* Ni2Cu (I4/mmm): RPBE net magnetic moment μ 0.33 μB/atom
* C1b NiMnSb, +2.4% [001] uniaxial strain, lateral dimensions fixed: PBEsol net magnetic moment μ 1.33 μB/atom; vs lab value: unstrained NiMnSb (half-Heusler, MgAgAs-type C1b, F-43m): saturation moment per atom 1.317 μB (single crystal, 2 K, SQUID-VSM magnetometry)
* L10 iron palladium (P4/mmm): PBEsol net magnetic moment μ 1.62 μB/atom; vs lab value: Fe0.5Pd0.5 (alloy, Fm-3m): saturation moment per atom 1.586 μB
* YBaCuRuO<sub>5</sub> (P4mm): SCAN net magnetic moment μ 0.00 μB/atom
* chromium niobate (I-4m2), +1% isotropic strain within the (110) plane: r²SCAN+rVV10 net magnetic moment μ 0.50 μB/atom
* AgPdMn<sub>2</sub>As<sub>2</sub> (P-4m2): PBEsol (remark: not the ground state) net magnetic moment μ 1.34 μB/atom
* TiCu (P63/mmc): rVV10 net magnetic moment μ 0.38 μB/atom
* Ru<sub>2</sub>CoPd (P4/mmm): PW91 (remark: doubtful) net magnetic moment μ 0.40 μB/atom
* L10 NiFe (P4/mmm), +1.5% strain applied along the [001] axis: PBE net magnetic moment μ 1.65 μB/atom; vs lab value: unstrained Fe0.5Ni0.5 (alloy, Fm-3m): saturation moment per atom 1.56 μB (single crystal, 300 K, disordered, volume magnetization)
* FePtPdNi (Pmmm): PBEsol net magnetic moment μ 1.15 μB/atom
* MnNiSe<sub>2</sub> (R3m): rev-vdW-DF2 net magnetic moment μ 0.80 μB/atom
* NiTaO<sub>4</sub> (Cmmm): r2SCAN net magnetic moment μ 0.19 μB/atom